DFT results

- MgIn2SnAs4 [I-42m]: r2SCAN+rVV10 net magnetic moment 0.00 μB per atom
- Sr2Pd2Au15(10-10) slab [R-3m]: r2SCAN work function 4.50 eV
- Li7Ga9S16 [P1]: r2SCAN+rVV10 volume 20.2 Å³ per atom
- LiZn4AuSi4F30(01-3) slab [P1]: HSE06, as a correction to r2SCAN+rVV10 ionisation energy by HSE06 11.56 eV, electron affinity by HSE06 at the most stable face 7.98 eV
- Na5WSbSe8 [C2]: r2SCAN shear modulus 7 GPa, Young's modulus 17 GPa
- Y2Cu2O5 [Pna21], (001) surface: r2SCAN+U+rVV10 surface energy 1.34 J/m²
- Tb2CdS4 [Pnma], (011) surface: r2SCAN surface energy 0.72 J/m²
- 3R-molybdenum(IV) telluride: r2SCAN+rVV10 volume 25.8 Å³ per atom [measured: MoTe2 (P63/mmc): volume 24.96 Å³/atom (diffraction)]
- CaPdCu4(111) slab [F-43m]: r2SCAN surface energy 1.27 J/m²
- BaThSbS [P4/nmm]: r2SCAN+rVV10 formation energy -1.75 eV per atom
- Cs3RbPtTe(111) slab [Pmn2_1]: r2SCAN+rVV10 surface energy 0.29 J/m²
- ZrZnIn [P63/mmc], (10-10) surface: r2SCAN surface energy 1.42 J/m²